Calculated properties

Within GGA-PBEsol, SnIrTi2 [I4/mmm] is found to have a bulk modulus of 140 GPa. Within r²SCAN, Sr2Ca7O18H16 [C2/m] is found to have a bulk modulus of 32 GPa. Within r2SCAN+U, α-Mn2SiO4 is found to have a bulk modulus of 129 GPa. Experiment gives it a bulk modulus of 128 GPa (298 K, isothermal). Within r²SCAN, Rb2MgZn2Si2H10 [P-1] is found to have a bulk modulus of 24 GPa. Zr26Ni27Sn26Sb [F-43m] was studied in r²SCAN, where its bulk modulus equals 129 GPa. Within r²SCAN, TiLuSi [P4/nmm] is found to have a bulk modulus of 102 GPa. HfS3 [P21/m] was studied in r2SCAN+rVV10, where its bulk modulus equals 45 GPa. Within r²SCAN, Mn4Y3CaSrNaK2O16 [P1] is found to have a bulk modulus of 118 GPa. Cu15O16 [C2/m] was studied in r²SCAN, where its bulk modulus equals 138 GPa. Mg4BiSe2I [I-4] was studied in r²SCAN, where its bulk modulus equals 36 GPa. Within r²SCAN, NbLiO2 [P63/mmc] is found to have a bulk modulus of 160 GPa. Within r²SCAN, ScWC2 [R-3m] is found to have a bulk modulus of 270 GPa. Within r²SCAN, IrW17Ta2 [P4/nmm] is found to have a bulk modulus of 305 GPa. Within r²SCAN, AlBeMnMo2Nb2Si [Fmmm] is found to have a bulk modulus of 180 GPa. PtZnTeO6 [P312] was studied in r²SCAN, where its bulk modulus equals 150 GPa. Within r²SCAN, AlZn11Pt4 [C2/m] is found to have a bulk modulus of 152 GPa. Within r²SCAN, MgTlLiNaSbSe4 [P63mc] is found to have a bulk modulus of 37 GPa. rock-salt TaC was studied in r²SCAN, where its bulk modulus equals 341 GPa. Experimentally, it has a bulk modulus of 344 GPa (room-temperature experiment of Brown et al. 1966). Within r²SCAN, MgCu4Sn-type Ni4MgPr is found to have a bulk modulus of 123 GPa. Within r2SCAN+rVV10, Co2CaO4 [P2/m] is found to have a bulk modulus of 169 GPa. Within r²SCAN, Sn6Ga9Ti20 [P63/mcm] is found to have a bulk modulus of 121 GPa. Within r²SCAN, NaNb6O11B2 [P-3m1] is found to have a bulk modulus of 66 GPa. Within r2SCAN+rVV10, MoSn7Cd8Cu16Te24Se7F [Cm] is found to have a bulk modulus of 48 GPa. Within GGA-PBEsol, B3AsO6 [P212121] is found to have a bulk modulus of 4 GPa.